Simulation summary

La4Mn3FeSi4 (lanthanum manganese iron silicide) (space group Pmm2, no. 25), biaxially strained by +1.5% in the (001) plane by PET-OMat-S (machine-learned potential) -> E(ε) − E(0) 3.265 meV atom⁻¹, average in-plane stress (tensile positive) 1.776 GPa
SrPd2As2 (strontium palladium arsenide) (space group I4/mmm, no. 139) by DFT-r2SCAN -> density of states N(E) averaged over approximately EF ± 0.2 eV 0.379 states/eV per atom
Fe3CoPt3Ni5 intermetallic (space group Pmm2, no. 25) by DFT-PBE -> formation enthalpy -0.1 eV atom⁻¹
ordered SnS0.8Se0.2 (space group Immm, no. 71) by HSE06@PBE (remark: doubtful: the step to a band edge, which was taken from another method's bands, may not hold here) -> calculated smallest direct gap 0.268 eV; vs experimental value: SnS0.8Se0.2 (alloy, orthorhombic, Pnma): smallest direct gap 1.2 eV (film, UV-Vis transmission)
WTiP2Cl2 (space group P-6m2), on the lattice of WCrP2Cl2 by rev-vdW-DF2 -> density of states N(E) averaged over approximately EF ± 0.2 eV 0.730 states/eV per atom
Ni2HfSnO6 (nickel hafnium tin oxide) (space group R3, no. 146) by DFT-PBE (remark: doubtful) -> harmonic mean of the directional hole effective masses 7.468 mₑ
copper (space group I4/mmm, no. 139) by DFT-PBE -> density of states N(E) averaged over approximately EF ± 0.2 eV 0.315 states/eV per atom, ⟨vF⟩ 10.76 10⁵ m/s
Ti4CN3 (space group Pmmm) by DFT-r2SCAN -> mean atomic volume 10 Å^3/atom